Simulation summary

Task: estimate the BLYP+U result for InCuC4N4 [P-43m].
Answer: computed electronic band gap 4.0 eV

In the lab, Sb2Se3 (Pnma) shows a volume of 27.09 Å³/atom (diffraction).
Task: estimate the optB86b-vdW result for Sb2Se3 [P-3m1].
Answer: cell volume per atom 28 A^3/atom

Task: estimate the PBEsol result for AlNiP [I4/mmm].
Answer: computed electronic band gap 0.0 eV

Q: What does vdW-DF3-opt2 give for In4CdSb4Se [R3m] (remark: doubtful: it includes the strain energy of another functional's geometry)?
A: The enthalpy of formation is -0.2 eV atom⁻¹.

Task: estimate the LDA result for Y2S2Te [P-3m1].
Answer: computed electronic band gap 1.4 eV

Q: What does HSE06 give for W5Cr4V3 [Imm2]?
A: The average DOS within approximately ±0.4 eV of the Fermi level is 0.438 states/eV per atom and the formation energy referenced to the Fm-3m phases of VW3 and VCr3 is 46.29 meV per atom.

Task: estimate the PBEsol result for AlCu7 [Fm-3m] (at the lattice parameters of Rh7Al).
Answer: lowest zone-centre optic mode frequency (negative when imaginary) 83.44 cm⁻¹

Task: estimate the rVV10 result for WZrS2Te2 [P3m1] (under 6 GPa pressure) (remark: without LO-TO splitting).
Answer: top zone-centre optical mode 383 cm⁻¹

Task: estimate the rVV10 result for N2S3O2 [C2/c].
Answer: lowest zone-centre optic mode frequency (negative when imaginary) 38.08 cm⁻¹

Q: What does PBEsol+D3(BJ) give for SrPbSO6 [P312]?
A: The electron effective mass is 0.43 m₀.

Task: estimate the r2SCAN result for Cu2BaGeS3Se [P1] (+2% (100) biaxial strain).
Answer: cell volume per atom 24 A^3/atom

Task: estimate the PBEsol result for CuAuPt2 [P4/mmm].
Answer: enthalpy of formation 0.0 eV atom⁻¹

Task: estimate the PET-OMAD-S (machine-learned potential) result for Ga2PN [P4/mmm] (+1.2% (001) biaxial strain).
Answer: strain energy E_s 3.055 meV per atom and mean in-plane stress σ_∥ (positive = tensile) 2.995 GPa

Q: What does PET-OMat-S (machine-learned potential) give for AlInLi2SeS3 [P1]?
A: The cell volume per atom is 23 A^3/atom.

Q: What does r2SCAN give for CN [Pnnm] ([010] axis strained uniaxially by +0.5%)?
A: The lowest zone-centre optic mode frequency (negative when imaginary) is 299.7 cm⁻¹.

Task: estimate the PBEsol result for YNaSeTe [R3m] (remark: without LO-TO splitting).
Answer: top zone-centre optical mode 202 cm⁻¹

As measured, Hf0.5Ti0.5Te2 (P2/m) has c = 6.578 Å (X-ray diffraction, on the paper's own axes).
Q: What does r2SCAN+D3(BJ) give for ordered Hf0.5Ti0.5Te2 [P2/m] (under 3 GPa pressure)?
A: The unit-cell edge length a is 6.377 angstrom, the b is 3.796 angstrom, the cell length c is 6.599 angstrom, the mass density is 7.658 g/cm^3, the average nearest-neighbor distance ⟨d_NN⟩ is 2.772 angstrom and the distance from titanium to the closest atom in its first coordination shell is 2.755 angstrom.

Q: What does rVV10 give for HfTeH2 [R-3m]?
A: The lowest zone-centre optic mode frequency (negative when imaginary) is 35.87 cm⁻¹.

In the lab, Ir3Mo (P63/mmc) shows a volume of 14.29 Å³/atom (diffraction).
Q: What does HSE06 give for D019 Ir3Mo?
A: The cell volume per atom is 14 A^3/atom.

Task: estimate the LDA result for Hg3As2I2 [C2/m] (under 3 GPa pressure).
Answer: cell volume per atom 27 A^3/atom

Task: estimate the r2SCAN+SOC result for W2Ge3 [I4/mmm].
Answer: enthalpy of formation 0.3 eV atom⁻¹

Task: estimate the DSH result for PNO [P32].
Answer: computed E_g^dir 9.127 eV

Q: What does PET-OMAD-S (machine-learned potential) give for ZnSnSb2 [I-42d]?
A: The enthalpy of formation is 0.0 eV atom⁻¹.

Task: estimate the PBEsol result for Cs3RbAu2P2 [Pm] (+3% biaxial strain in the (001) plane, other dimensions held) (remark: without LO-TO splitting).
Answer: top zone-centre optical mode 290 cm⁻¹